Computed values

IrCo3GeSi3 (R3, No. 146) (+3% [11-20] uniaxial strain) was studied in DFT-PBEsol, where its volume equals 11.8 Å³/atom.
Within DFT (LDA), CoPdGe (P3m1, No. 156) is found to have an electronic density of states near the Fermi level (within about 0.2 eV) of 0.944 states/eV per atom, a ⟨vF⟩ of 2.696 10⁵ m/s, a spin polarisation in the vicinity of the Fermi level of -27.47 % and a largest local magnetic moment (spin contribution) of 0.815 μ_B.
Within DFT-PBEsol, Ni3In2PBr (R3m, No. 160) is found to have a volume of 16.3 Å³/atom.
CaVAsO6 (Cm, No. 8) ((001) biaxial strain, ε∥ = +1%, ε⊥ = 0) was studied in mBJ (remark: doubtful), where its effective mass of electrons equals 8.06 m_0.
Measurements on unstrained TiS (NiAs type, P63/mmc) find a = 3.31 Å. Measurements on unstrained TiS (P63/mmc) find a density of 4.57 g/cm³ (x-ray). NiAs-type TiS (-1% [0001] uniaxial strain) was studied in DFT-PBE, where its cell parameter a equals 3.270 Å, its lattice parameter c equals 6.400 Å, its ρ equals 4.481 g cm⁻³, its mean NN distance equals 2.474 Å, its shortest bond length from Ti to its first coordination sphere equals 2.474 Å and its first-shell Ti bond distance (max.) equals 2.474 Å.
Within PET-OMAD-S (machine-learned potential), ordered Ga0.25Sc0.75N (P-43m, No. 215) is found to have a bulk modulus B0 of 149 GPa.
NbW3S2Se6 (Cm, No. 8) (under biaxial strain of +1.6% in the (001) plane) was studied in optB86b-vdW (remark: doubtful: the average over energy may be far from the value at the Fermi level itself, and can even change the other way), where its electronic density of states near the Fermi level (within about 0.4 eV) equals 0.272 states/eV per atom.
ordered SrHf0.5Ti0.5O3 (P4mm, No. 99) was studied in DFT-PBEsol, where its cell parameter a equals 5.625 Å, its lattice parameter c equals 4.086 Å, its ρ equals 6.392 g cm⁻³, its mean NN distance equals 2.079 Å, its shortest bond length from Sr to its first coordination sphere equals 2.688 Å and its first-shell Sr bond distance (max.) equals 3.025 Å.
In the lab, unstrained Sb2Se3 (orthorhombic, Pnma) shows a band gap of 1.2 eV. Sb2Se3 (Pnma, No. 62) (uniaxially strained by -4.5% along [001], zero transverse strain) was studied in HSE06@PBE (remark: doubtful: the k-points may have missed a band edge, or a crossing of bands), where its calculated electronic band gap equals 0.95 eV.
As measured, CsF (Fm-3m) has a band gap of 9.9 eV. rock-salt CsF (Fm-3m, No. 225) was studied in B3PW91, where its calculated electronic band gap equals 7.75 eV.
CdMnSe2 (R-3m, No. 166) (under biaxial strain of -1.2% in the (0001) plane) was studied in DFT-PBEsol, where its total magnetic moment per atom equals 0.00 Bohr magnetons per atom.
Within GW (G₀W₀@PBE), CsKHCl (P4mm, No. 99) is found to have a calculated minimum vertical band gap of 5.601 eV.
Pb4SnS3Se2 (I4mm, No. 107) was studied in DFT-r2SCAN, where its cell parameter a equals 4.263 Å, its lattice parameter c equals 30.29 Å, its ρ equals 7.249 g cm⁻³, its mean NN distance equals 2.892 Å, its shortest bond length from Sn to its first coordination sphere equals 2.738 Å and its first-shell Sn bond distance (max.) equals 3.263 Å.
Within DFT-PBE, YGaN2 (P3m1, No. 156) is found to have an effective mass of electrons of 0.13 m_0.
Within DFT-PBE, Mg2SnSiN4 (C2) (+2.4% biaxial strain in the (001) plane) is found to have a volume of 12.8 Å³/atom.
Within PBE+U, Ni3V4O6F6 (C2, No. 5) is found to have a largest local magnetic moment (spin contribution) of 1.880 μ_B.
Within HSE06@PBE, CaWO4 (I41/a, No. 88) (under biaxial strain of -3% in the (001) plane) is found to have a calculated minimum vertical band gap of 5.854 eV.
Within DFT (LDA), BeZnSeTe (R3m) is found to have a volume of 21.8 Å³/atom.
FeCoB2 (I-4m2, No. 119) (uniaxially strained by +1% along [100], zero transverse strain) was studied in PET-OMat-S (machine-learned potential), where its energy relative to the unstrained structure equals 0.931 meV per atom and its axial stress under uniaxial loading (tensile positive) equals 3.792 GPa.
Within DFT-PBEsol, Cs6OBr4 (R-3c, No. 167) (remark: doubtful) is found to have a hole effective mass mh* harmonically averaged over directions of 7.037 m_0.
Sr2BiTaO6 (Pmm2, No. 25) was studied in DFT-PBEsol, where its effective mass of electrons equals 2.21 m_0.
A free-standing 2D crystal of ordered Hf0.5Zr0.5Se3 (biaxially strained in plane by +1%) was studied in DFT-r2SCAN (remark: doubtful), where its E_vac − E_VBM equals 5.57 eV.
In experiments on unstrained LiO (P63/mmc), the highest zone-centre phonon is 790 cm⁻¹ (powder, Raman). LiO (P42/mmc, No. 131) (constrained to the AgO lattice) was studied in DFT (LDA) (remark: without LO-TO splitting), where its highest Γ-point phonon frequency equals 352 cm-1.
matlockite-type SrFCl (-1.5% [100] uniaxial strain) was studied in PBE0@PBE, where its calculated electronic band gap equals 8.07 eV.